MEAM (force field) gives face-centered cubic iridium (biaxially strained by -3% in the (001) plane) a volume of 13.7 Å³/atom. Experimentally, unstrained Ir (Fm-3m) has a volume of 14.15 Å³/atom (diffraction).